DFT results

1. tetragonal IrSn2 (I4/mcm, #140): HSEsol+SOC volume 19 Å³ per atom [measured: IrSn2 (Fm-3m): volume = 21.22 Å³/atom (diffraction)]
2. cubic Sr2AuCu (Fm-3m, #225): SevenNet-l3i5 (machine-learned potential) volume 28 Å³ per atom
3. orthorhombic Nb2AlSiGe (Imm2, #44): DFT (PBEsol) volume 16 Å³ per atom
4. Sc6Tl2InS3 (C2/m): DFT (PBEsol) volume 20 Å³ per atom